LDA predicts that a sheet of ordered SnS0.5Se0.5 (Pmc21) (number of layers: 3) (remark: doubtful) has an IP of 4.65 eV.
SevenNet-l3i5 (machine-learned potential) gives a neutral Al interstitial in Ga2AlAsSb2 (Cm) (36-atom cell, from the pure elements) a formation energy E_f of 1.05 eV.
PBE+D3(BJ) gives Ge2SiP3 (Cm) a unit cell dimension a of 14.60 Å, a unit-cell edge length b of 3.624 Å, a length of lattice vector c of 8.978 Å, a volumetric mass density of 3.774 g/cm^3, a nearest-neighbor distance averaged over all atoms of 2.325 Å and a β (conventional cell) of 99.35 deg.
PET-MAD-S 1.6+D3(BJ) (machine-learned potential) gives MgPb3I8 (P2/m) a cell volume per atom of 40.5 Å3/atom.
rev-vdW-DF2 predicts that a sheet of 4H-niobium diselenide (P-6m2) (1-layer-thick film) has a workfunction of 5.71 eV. Experimentally, NbSe2 (P63/mmc) has a work function of 5.9 eV.
vdW-DF-cx predicts that the PtNiZn2 (110) surface (Pmmm) (film thickness 4.3 Å) has a workfunction of 4.36 eV.
PBE predicts that the (001) surface of α-Sr2CrO4 (I4/mmm) (6.3 Å film) (remark: doubtful: it includes the strain energy of another functional's geometry) has a surface energy of 0.63 J m-2.
r2SCAN gives L10 PdAu (P4/mmm) (remark: doubtful) an electronic DOS in a window of about ±0.4 eV centered on the Fermi energy of 0.665 states/eV per atom.
SevenNet-l3i5 (machine-learned potential) gives a neutral missing Zr atom (site 2 of 2) in Zr2GeSiO8 (I-4) (24 atoms per supercell, pure elements as reference) a formation energy E_f of 15.99 eV.
rVV10 gives Mn replacing Zn (site 2 of 2) in MgHg3Zn2O6 (P3m1) (1-in-6 replacement) a unit cell dimension a of 3.403 Å, a length of lattice vector c of 17.95 Å, a mean dopant-site bond length (CN = 4) of 1.930 Å and an atomic volume change ΔΩ/Ω0 of 0.060 %.
PBEsol predicts that a neutral Zn antisite on the Zr site in cubic Laves phase ZrZn2 (24-atom supercell) has an electronic DOS in a window of about ±0.4 eV centered on the Fermi energy of 0.770 states/eV per atom.
PBEsol+U gives the wolframite nickel tungstate (001) surface (film thickness 9.8 Å) (remark: not the ground state) a net magnetic moment μ of 0.33 μ_B/atom.